First-principles data

formula & symmetry & system & theory & remark & result & experimental value \\
\hline
Mg3SnSTe3 & Cm & - & MN15 & - & calculated band gap 2.13 eV & - \\
La$_8$Al$_2$Ge & C2/m, no. 12 & - & HSE06 hybrid DFT & doubtful: it includes the strain energy of another functional's geometry & formation energy -0.34 eV per atom & - \\
spinel GeCu$_2$O$_4$ & - & - & BEEF-vdW & not the ground state & largest spin moment on one atom 0.606 μB & ordered moment 0.89 μB (for Cu, 2 K, neutron powder diffraction) \\
YPdAs & - & (100) film, film thickness ~14 Å, plane indexed on the ordered lattice, Lu replacing the outermost Y atoms & r2SCAN meta-GGA & - & density of states within about 0.2 eV of the Fermi level 0.202 states/eV per atom & - \\
magnesium orthogermanate & R-3, no. 148 & - & SevenNet-l3i5 (machine-learned potential) & - & shear modulus (Hill average) 30.21 GPa; Young's modulus (Hill average) 82.16 GPa; elastic constant C11 130.7 GPa; elastic constant C12 83.67 GPa; elastic constant C13 66.05 GPa; elastic constant C33 191.5 GPa & Mg2GeO4 (spinel, Fd-3m): shear modulus 110 GPa (single crystal, 298 K) \\
TiTaMo$_2$(001) slab & Cmcm, no. 63 & t$_{film}$ = 9.0 Å & SOGGA & - & work function 4.62 eV & - \\
AuZn$_2$Ga & - & (110) film, slab thickness of about 7 Å & DFT (PBEsol) & - & lattice constant a 4.911 Å; lattice constant b 5.178 Å; mean distance to the nearest neighbour 2.580 Å; height between the outermost atoms 5.042 Å & - \\
Rb$_2$ZrBr$_6$ & - & (111) film, slab thickness of about 12 Å, surface indexed in the ordered cell & HSE06 hybrid DFT & - & ionization potential 7.08 eV & - \\
angelellite (Fe$_4$As$_2$O$_{11}$) & - & - & DFT (PBEsol) & not the ground state & formation energy -1.19 eV per atom & - \\
TiV$_2$Si$_6$(001) slab & C222, no. 21 & t$_{film}$ = 6.4 Å & r2SCAN meta-GGA & - & density of states within about 0.2 eV of the Fermi level 0.361 states/eV per atom; spin polarisation near the Fermi level -2.96 %; largest spin moment on one atom 1.476 μB & - \\
MgSn7O8 & Amm2 & sheet, 2 layers & SevenNet-0+D3(BJ) (machine-learned potential) & - & cleavage energy 0.41 J/m² & - \\
Ti$_2$Ag$_3$(100) slab & P4/nmm, no. 129 & t$_{film}$ = 8.3 Å & r2SCAN meta-GGA & - & surface energy 1.65 J/m² & - \\
InAl$_4$PAs$_4$ & Cm, no. 8 & - & r2SCAN meta-GGA & doubtful & mean electron effective mass 0.34 electron masses & - \\
Ca$_5$Ge$_3$H & I4/mcm, no. 140 & neutral V$_{H}$, 36-atom simulation cell & r2SCAN meta-GGA & - & mean outward shift of the defect site's first shell of neighbours 0.190 Å; largest shift of a host atom 0.193 Å & - \\
NbCoTe$_2$ & P3m1, no. 156 & - & PET-OMat-S+D3(BJ) (machine-learned potential) & - & shear modulus (Hill average) 29.62 GPa; Young's modulus (Hill average) 77.22 GPa; elastic constant C11 159.3 GPa; elastic constant C12 78.89 GPa; elastic constant C13 18.71 GPa; elastic constant C33 88.63 GPa & - \\
MnPt$_3$Sb$_8$(0001) slab & R-3, no. 148 & t$_{film}$ = 7.4 Å & HSE06 hybrid DFT & not the ground state; doubtful: it includes the strain energy of another functional's geometry & surface energy 1.14 J/m² & - \\
InGa3As2Sb2 & C2 & Cd substituting for Ga (site 2 of 2), 1 in 12 & r2SCAN meta-GGA & - & substitution energy 0.79 eV & - \\
LaRh2Cu4 & I4/mmm & neutral La-on-Rh antisite, 28-atom cell & DFT (PBEsol) & - & density of states within about 0.4 eV of the Fermi level 0.662 states/eV per atom & - \\
epsilon-molybdenum(VI) oxide & - & Se$_{Mo}$, doped with 25% selenium & vdW-DF2 & - & calculated widest gap near the Fermi level 1.346 eV; calculated gap between filled and empty levels 1.346 eV & undoped MoO3 (Pnma): band gap 2.8 eV (powder, diffuse reflectance) \\
BiSb$_6$As & R3m, no. 160 & - & DFT (PBEsol) & - & volume 29.7 Å³ per atom & - \\
MgPd$_2$Ag & P4/mmm, no. 123 & neutral V$_{Ag}$, 32-atom supercell, elemental reference states & PET-OMAD-S (machine-learned potential) & - & formation energy 1.62 eV & - \\
La$_2$AlSi & Pmc2$_1$, no. 26 & neutral V$_{Al}$, 32-atom supercell, elemental reference states & DFT-LDA & doubtful: it includes the strain energy of another functional's geometry & formation energy 1.90 eV & - \\
SnPt$_3$S$_2$Se$_6$ & - & neutral V$_{Se}$ (site 6 of 6) in a sheet, 36-atom simulation cell & DFT (PBEsol) & - & calculated widest gap near the Fermi level 0.550 eV; calculated gap between filled and empty levels 0.550 eV & - \\
CuAu-ordered GaAs$_{0.5}$Sb$_{0.5}$ & P-4m2, no. 115 & neutral V$_{Ga}$, 32-atom supercell, elemental reference states & r2SCAN meta-GGA & - & formation energy 2.62 eV & - \\